First-principles data

Crystal & Space group & System & Method & Heat of formation [eV per atom] & expt. \\
\hline
LiAl$_4$O$_5$(OH)$_3$ & R3m & - & r2SCAN meta-GGA & -2.59 & - \\
NaVO3 & Pm & - & r2SCAN+U & -2.32 & NaVO3 (monoclinic, C2/c): formation enthalpy -1145 kJ/mol (298 K) \\
Mg5Hg3 & P63/mcm & - & r2SCAN meta-GGA & -0.23 & formation enthalpy -217 kJ/mol for Mg5Hg3 (298 K, Knudsen effusion mass spectrometry) \\
BiSnSiPS$_6$ & R3 & - & r2SCAN meta-GGA & -0.46 & - \\
Cu$_2$Te (cuprous telluride) & C2/m & - & r2SCAN meta-GGA & -0.06 & Cu2Te (phase not stated): formation enthalpy -10 kcal/mol, or -0.145 eV/atom (298 K) \\
Sr$_4$Al$_7$Ge$_{16}$ & P$\bar{4}$3n & - & r2SCAN meta-GGA & -0.28 & - \\
GaI (gallium monoiodide) & Cmcm & - & r2SCAN+rVV10 & -0.39 & - \\
BeCo2O4 & P63mc & - & r2SCAN+U+rVV10 & -1.73 & - \\
NbBe$_2$C$_2$ & P6$_3$/mmc & - & r2SCAN meta-GGA & -0.36 & - \\
cubic germanium monotelluride & - & - & r2SCAN+rVV10 & -0.02 & GeTe (R3m): formation enthalpy -33.4 kJ/mol (298 K) \\
Tl$_2$GeTe$_3$ & P2$_1$/c & - & r2SCAN+rVV10 & -0.25 & - \\
Tl$_4$AgGaTe$_4$ & P$\bar{4}$2m & - & r2SCAN meta-GGA & -0.33 & - \\
Ag$_2$ZnSnS$_4$ (silver zinc tin sulfide) & Pmn2$_1$ & - & r2SCAN meta-GGA & -0.49 & - \\
RhVO$_4$ (rhodium vanadate) & P2/c & - & r2SCAN+U & -1.75 & - \\
ZrNb$_3$In$_2$C$_2$ & P3m1 & - & r2SCAN meta-GGA & -0.60 & - \\
Sn$_4$As$_3$ & R$\bar{3}$m & - & r2SCAN meta-GGA & -0.05 & - \\
YAgMgTe$_3$ & R3m & - & r2SCAN meta-GGA & -1.07 & - \\
MnAlGe (manganese aluminum germanide) & I4mm & spin polarisation off & r2SCAN meta-GGA & -0.05 & - \\
AlSiTe & R$\bar{3}$m & - & r2SCAN+rVV10 & -0.29 & - \\
La$_2$GaN$_3$ & Cmc2$_1$ & - & r2SCAN meta-GGA & -1.17 & - \\
Dy2PbN & P63/mmc & - & r2SCAN meta-GGA & -1.29 & - \\
Mg2Ni9Ge8 & P6/mmm & - & r2SCAN meta-GGA & -0.27 & - \\
Li$_2$TiO$_2$ & P3m1 & - & r2SCAN meta-GGA & -2.25 & - \\
CuInS$_2$ (copper indium sulfide) & Cmmm & - & r2SCAN meta-GGA & -0.59 & CuInS2 (I-42d): formation enthalpy -222 kJ/mol (give or take 0.034, from 902 to 1,110 K, by Knudsen-cell mass spectrometry) \\